* C15 Rh2Sr: DFT (r2SCAN) density of states within about 0.2 eV of the Fermi energy 1.054 states/eV per atom
* ordered Zr0.75Ti0.25O2 in Amm2: optB88-vdW (remark: doubtful) hole effective mass (harmonic mean over directions) 1.769 m_0
* CdHgSSe in Pmm2: DFT (PBEsol) atomic volume 26.7 A^3/atom
* zinc-blende Si0.5Ge0.5, under +3.6% shear between [110] and [001]: DFT (PBE) (remark: doubtful) ε(0) 15.9
* corundum-type Ga2O3, at a pressure of 6 GPa: mBJ calculated band gap 4.81 eV [experiment: Ga2O3 (α, corundum, R-3c) at ambient pressure: band gap = 5.1 eV]
* ordered Mg0.25Zn0.75O in P3m1, +1% equibiaxial strain in (0001), other strain components zero: PBEsol+D3 calculated band gap 1.30 eV [experiment: Mg0.25Zn0.75O (alloy, P63mc): band gap = 3.83 eV (film, optical absorption)]
* ordered In0.5Ga0.5N in P-4m2: DFT (PBE) atomic volume 13.8 A^3/atom
* GeSc2Se2Te2 in I-4m2: PET-OMat-S (machine-learned potential) atomic volume 26.5 A^3/atom
* beta-MnO2 in P42/mnm, +1% strain applied along the [001] axis: DFT (PBEsol) average lateral strain -0.292 %
* Si2CGe in P3m1, at 4 GPa: revTPSS density of states within about 0.2 eV of the Fermi energy 0.262 states/eV per atom, mean Fermi speed 6.457 10⁵ m/s
* Co11TiEu in Imm2: PBE+U net magnetic moment μ 0.66 μB/atom
* Ga2AlScO6 in Cm: DFT (PBEsol) ΔE_f -2.56 eV per atom
* ordered In0.5Al0.5N in R-3m: PET-MAD-S 1.6 (machine-learned potential) atomic volume 10.4 A^3/atom
* PbCdAsCl in P3m1, at a pressure of 4.5 GPa: rev-vdW-DF2 volume change -11.92 %
* MoTe2, sheet: DFT (PBE) calculated E_g^dir 1.082 eV
* cuprite Cu2O: PET-MAD-S 1.6 (machine-learned potential) (remark: without LO-TO splitting) highest-frequency Γ mode without LO–TO splitting 661 cm^-1 [experiment: highest zone-centre phonon = 605 cm⁻¹ (cuprite, single crystal, infrared reflectance with Kramers-Kronig transformation)]
* Co7Cu in P4/mmm: DFT (PBEsol) (remark: doubtful: it includes the strain energy of another functional's geometry) ΔE_f 0.08 eV per atom
* CuO, sheet, uniaxially strained in-plane by +2.4%, normal to a shortest lattice vector: DFT (PBEsol) density of states within about 0.2 eV of the Fermi energy 0.445 states/eV per atom, 2D uniaxial stress σ (positive in tension) 1.813 N/m
* Sn2Ti2S7Se in P3m1, +1.2% strain applied along the [1-100] axis: DFT (LDA) atomic volume 20.3 A^3/atom
* omega-phase Ti: DFT (PBE) atomic volume 17.1 A^3/atom [experiment: Ti (P63/mmc): volume = 17.66 Å³/atom (diffraction)]
* face-centered cubic Ru: EAM (force field) G_H 208.9 GPa, Young's modulus E in the Hill approximation 516.4 GPa, energy relative to hcp 152.2 meV/atom, Poisson's ratio (Voigt–Reuss–Hill average) 0.236, speed of sound (longitudinal, polycrystalline) 7.181 km/s, S-wave velocity of the polycrystalline material 4.221 km/s [experiment: Ru (P63/mmc): Young's modulus = 411.88 GPa; Ru (hcp, P63/mmc): shear modulus = 173 GPa, Poisson's ratio = 0.25, longitudinal speed of sound = 6530 m/s (293 K), transverse speed of sound = 3740 m/s]
* CoNi3B2 in Fmm2, +1% uniaxial strain along [001]: PET-OMat-S (machine-learned potential) elastic strain energy 0.835 meV/atom, longitudinal stress in uniaxial tension (+) or compression (−) 3.127 GPa
* Ga3As2Sb in P2/m: DFT (r2SCAN) a-axis length 6.662 Å, unit-cell edge length b 3.868 Å, lattice parameter c 9.567 Å, mass density 6.476 g/cm³, mean nearest-neighbor separation 2.682 Å, β angle of the conventional unit cell 90.22 degrees
* YDy in R-3m: LDA (VWN) density of states within about 0.2 eV of the Fermi energy 6.265 states/eV per atom, mean Fermi speed 0.746 10⁵ m/s, spin polarisation near the Fermi level -78.47 %, maximum atom-resolved spin moment 4.715 μB